DFT results

r2SCAN+D3(BJ) run on BaSrSc2Se6 (barium strontium scandium selenide) [Cm] (remark: doubtful: it includes the strain energy of another functional's geometry) finished: formation energy = -1.9 eV atom⁻¹
PBEsol+D3(BJ)+SOC run on MgBaPH [P63mc], (0001) in-plane biaxial strain of -3%, no out-of-plane cell relaxation (remark: without LO-TO splitting) finished: ω_max(Γ) = 1205 cm⁻¹
PBE0+SOC run on CsSiO6I [P312] finished: calculated band gap = 5.7 eV
DD-RSH-CAM run on B2NP [P-4m2], under an applied pressure of 2 GPa finished: calculated band gap = 2.1 eV
PBEsol run on Sn3GeS8 [P1] finished: volume = 27 Å³/atom
r2SCAN run on AlGa3N2As2 [Fmm2] finished: formation energy = -0.3 eV atom⁻¹
SevenNet-0 (machine-learned potential) run on HfMoGe (hafnium molybdenum germanide) [Pnma], ε_biax = +1% in the (010) plane finished: strain energy E_s = 1.040 meV/atom, direction-averaged in-plane stress σ_ip (positive for tension) = 0.978 GPa
evGW0@r2SCAN run on PtHgS2 (platinum mercury sulfide) [P3m1] finished: calculated band gap = 1.5 eV
r2SCAN+D4 run on Mg2SrP2O8 [P-3] finished: static ε_r = 7
LDA (VWN) run on PtI2Br2 [P2/m] finished: DOS within ~0.2 eV of E_F = 0.668 states/eV per atom
HISS run on Lu2AsBi [R-3m], ε_biax = -1.2% in the (0001) plane finished: DOS within ~0.2 eV of E_F = 0.105 states/eV per atom, strain energy E_s = 3.018 meV/atom, direction-averaged in-plane stress σ_ip (positive for tension) = -1.560 GPa
r2SCAN+D3(BJ)-ATM run on ZnBa2O2Br2 [C2/m], lattice fixed to that of Sr2ZnO2Br2 finished: wavenumber of the lowest-lying optical phonon at the Brillouin zone centre (negative if imaginary) = 76.62 cm⁻¹, mean clamped-ion dielectric constant = 3.866, n_∞ (orientational average) = 1.966
SevenNet-0 (machine-learned potential) run on CsNaMoCl6 [P312] (remark: doubtful: it relaxed to a cell whose proportions differ from the given one's by over 8%) finished: volume = 34 Å³/atom
r2SCAN run on Ta-Ru compound Ta2Ru [I4/mmm] finished: resistivity ρ at 300 K = 44 uOhm cm
bond-order (force field) run on wurtzite CdSe [P63mc], uniaxially strained by -1.5% along [11-20] finished: strain energy E_s = 1.216 meV/atom, uniaxial stress (tension positive) = -0.965 GPa
PET-OMat-S (machine-learned potential) run on ScZrAu6 [P4/mmm] finished: G_VRH = 11.09 GPa, E_Hill = 32.19 GPa, elastic stiffness c11 = 128.3 GPa, elastic stiffness c12 = 108.2 GPa, elastic stiffness c13 = 94.05 GPa, elastic stiffness c33 = 138.6 GPa
PBEsol run on W-Mo compound W2Mo [P4/mmm] finished: resistivity ρ at 300 K = 6 uOhm cm
r2SCAN run on Li2SiSe3 [Imm2] finished: density ρ = 3.399 g/cc, avg. NN distance r_NN = 2.339 Å, lattice parameter a = 3.816 Å, lattice parameter b = 11.98 Å, unit cell dimension c = 5.962 Å, mean bond length between the Li site and its 4 nearest neighbours = 2.535 Å
r2SCAN run on Ag3LiGe2O6 [P21] (remark: doubtful) finished: reciprocal of the direction-averaged inverse hole effective mass = 2.372 m_0
HLE17 run on AlSiCN [P3m1], ε_biax = +1.2% in the (0001) plane finished: calculated band gap = 4.4 eV
GFN1-xTB (tight binding) run on SnGe3 [R3m], +1% biaxial strain in the (0001) plane, other dimensions held finished: strain energy E_s = 2.360 meV/atom, direction-averaged in-plane stress σ_ip (positive for tension) = 1.407 GPa
PBEsol run on InGaSb2 (indium gallium antimonide) [R3m] (remark: without LO-TO splitting) finished: ω_max(Γ) = 210 cm⁻¹
rVV10 run on BS [P-3m1], on the lattice of BSe finished: calculated band gap = 1.9 eV; vs measured: unstrained BS (rhombohedral layered r-BS, R-3m): band gap 3.1 eV (powder, 300 K, UV-visible absorption spectroscopy)
PBEsol run on SnHgCu2SeSTe2 [P1] finished: calculated band gap = 0.0 eV